According to optB88-vdW, AgGaSSe in R3m has a density of states N(E) averaged over approximately E<sub>F</sub> ± 0.2 eV of 0.910 states/eV per atom and a mean Fermi velocity ⟨v<sub>F</sub>⟩ of 3.193 10⁵ m/s.
At the GGA-PBEsol level, Li<sub>2</sub>YBiS<sub>4</sub> in C2/m shows a calculated minimum vertical band gap of 2.389 eV.
According to GGA-PBEsol, rhombohedral Ni<sub>3</sub>Se<sub>2</sub> ((0001) biaxial strain, ε = -1.5%) has a strain component in the direction normal to (0001) of 1.130 %.
At the PET-OMat-S (machine-learned potential) level, hexagonal La2O3 in P-3m1 (+1.5% biaxial strain in the (10-10) plane, other dimensions held) shows a strain energy of 5.389 meV/atom and a mean in-plane stress (negative in compression) of 3.347 GPa.
According to GGA-PBE, TaNbN<sub>2</sub> in Pmmn (remark: doubtful: it includes the strain energy of another functional's geometry) has a total-energy difference E − E(ordered Pmma) of -1.396 meV/atom.
At the GGA-PBE level, Ca<sub>2</sub>ZnN<sub>2</sub> in I4/mmm (+1.2% [110] uniaxial strain) (remark: doubtful) shows an ε<sub>s</sub> of 17.
At the GGA-PBE level, a sheet of NbSe<sub>2</sub> shows a work function of 4.9 eV.
According to LAK, Ag<sub>2</sub>CaNI in P4/mmm has a calculated minimum vertical band gap of 1.516 eV.
According to PET-OMAD-S+D3(BJ) (machine-learned potential), Hg6SSe5 in Cm has a formation enthalpy of -0.1 eV atom⁻¹.
According to GGA-PBE, YSc<sub>6</sub>AlN<sub>8</sub> in C2/m (-0.8% [001] uniaxial strain) has an a-axis lattice constant of 10.12 angstrom, a length of lattice vector b of 4.574 angstrom, a unit cell dimension c of 8.907 angstrom, a theoretical density of 4.460 g/cc, a mean nearest-neighbour distance of 2.175 angstrom and a minimum first-shell distance around Sc of 2.161 angstrom.
According to GGA-PBEsol, VO2 in I41/amd has a formation enthalpy of -2.4 eV atom⁻¹. As measured, VO2 (P21/c) has a formation enthalpy of -176 kcal/mol (298 K).
According to GGA-PBEsol, SbAlP<sub>2</sub> in Cm has an electron band mass of 0.25 m_e.
According to GGA-PBEsol, Ag<sub>2</sub>InSn in P3m1 ((0001) biaxial strain, ε = +1%) has an a-axis lattice constant of 3.292 angstrom, a unit cell dimension c of 17.99 angstrom, a theoretical density of 8.835 g/cc, a mean nearest-neighbour distance of 2.891 angstrom, a minimum first-shell distance around Sn of 2.918 angstrom and a longest Sn–X distance (X = first-shell neighbor) of 3.292 angstrom.
At the r²SCAN level, PdAg in P-6m2 shows a density of states at the Fermi level of 0.471 states/eV per atom and a mean Fermi velocity ⟨v<sub>F</sub>⟩ of 6.519 10⁵ m/s.
At the AM05 level, Au<sub>2</sub>S in Pn-3m (P = 1.5 GPa) shows a calculated minimum vertical band gap of 1.974 eV.
At the SevenNet-0 (machine-learned potential) level, CsRbPb<sub>2</sub>Br<sub>6</sub> in P4/mmm (remark: without LO-TO splitting) shows a highest optical phonon frequency at Γ of 154 cm-1.
According to GGA-PBEsol, Co<sub>4</sub>FePt<sub>3</sub> in I4/mmm (+3% biaxial strain parallel to (001), zero out-of-plane strain) has a magnetic moment of 1.4 μB/atom.
According to PET-MAD-S 1.6+D3(BJ) (machine-learned potential), GeSn<sub>3</sub>S<sub>5</sub>Se<sub>3</sub> in Pm has a volume per atom of 23 Å³/atom.
According to rSCAN, a sheet of In<sub>2</sub>SeS has a calculated bandgap of 2.0 eV.
At the GGA-PBEsol level, Ru<sub>4</sub>GeSi<sub>3</sub> in R3 ((0001) biaxial strain, ε = +1%) shows a volume per atom of 13 Å³/atom.
According to GGA-PBE, CaTiO<sub>2</sub>S in P3m1 (using the CaTiO<sub>2</sub>Se cell parameters) has a mean nearest-neighbour distance of 2.167 angstrom and a S-site bond length averaged over the 9 nearest neighbours of 2.863 angstrom.
At the WC level, Mo<sub>3</sub>Ti in Pm-3n (remark: doubtful) shows a density of states N(E) averaged over approximately E<sub>F</sub> ± 0.2 eV of 1.066 states/eV per atom.
According to WC, PtCuSn2 in P-3m1 has a second-order elastic constant C<sub>13</sub> of 85.50 GPa, a second-order elastic constant C<sub>33</sub> of 185.9 GPa, a second-order elastic constant C<sub>44</sub> of 60.91 GPa, a Poisson's ratio (Voigt–Reuss–Hill average) of 0.358, a speed of sound (longitudinal, polycrystalline) of 3.883 km s⁻¹ and a shear sound speed (polycrystalline) of 1.826 km s⁻¹.
At the r²SCAN level, TaNb<sub>2</sub>N<sub>3</sub> in Cm (-2.4% biaxial strain parallel to (001), zero out-of-plane strain) shows a density of states N(E) averaged over approximately E<sub>F</sub> ± 0.2 eV of 0.061 states/eV per atom, a strain energy of 35.37 meV/atom and a mean in-plane stress (negative in compression) of -22.64 GPa.
At the r²SCAN level, Rb2NaAlF6 in Fm-3m (on the lattice of K2NaAlF6) shows a mean nearest-neighbour distance of 2.061 angstrom and a Rb-site bond length averaged over the 12 nearest neighbours of 2.860 angstrom.
According to GGA-PBEsol, Pb<sub>2</sub>TiSnO<sub>6</sub> in P4mm (remark: doubtful: it includes the strain energy of another functional's geometry) has a formation enthalpy of -1.9 eV atom⁻¹.
At the HSE06@PBE level, GaB<sub>5</sub>N<sub>4</sub>P<sub>2</sub> in Amm2 shows a calculated bandgap of 1.5 eV.
At the GGA-PBE level, a sheet of GaAs (remark: without LO-TO splitting) shows a highest optical phonon frequency at Γ of 302 cm-1.
At the LDA level, ZrNbN<sub>2</sub> in P-6m2 shows a density of states N(E) averaged over approximately E<sub>F</sub> ± 0.2 eV of 0.386 states/eV per atom and a mean Fermi velocity ⟨v<sub>F</sub>⟩ of 4.224 10⁵ m/s.
According to GGA-PBEsol, HfZrO<sub>4</sub> in R-3m has an a-axis lattice constant of 3.572 angstrom, a unit cell dimension c of 17.50 angstrom, a theoretical density of 8.595 g/cc and a mean nearest-neighbour distance of 2.183 angstrom.
At the GGA-PBE level, Mn3SnC in R-3m shows a density of states N(E) averaged over approximately E<sub>F</sub> ± 0.4 eV of 0.795 states/eV per atom and a highest spin magnetic moment among all atomic sites of 1.538 μ_B. When Mn3SnC (cubic antiperovskite, Pm-3m) is measured, the ordered moment is 2.5 μB (for Mn, 6 K, neutron powder diffraction).
According to GGA-PBE, CuMnSb in I-4m2 (+1% biaxial strain in the (001) plane) has an a-axis lattice constant of 4.364 angstrom, a unit cell dimension c of 5.987 angstrom, a theoretical density of 6.998 g/cc, a mean nearest-neighbour distance of 2.646 angstrom, a minimum first-shell distance around Sb of 2.646 angstrom and a longest Sb–X distance (X = first-shell neighbor) of 2.646 angstrom.